SrNb2V2O11 (Cm): calculated and measured properties

Band gap: calculated: GW (G₀W₀@r2SCAN) 4.01 eV; HSE06 3.70 eV; r2SCAN 2.73 eV; r2SCAN+U 2.74 eV | lab: 2.01 eV (powder, UV-vis diffuse reflectance)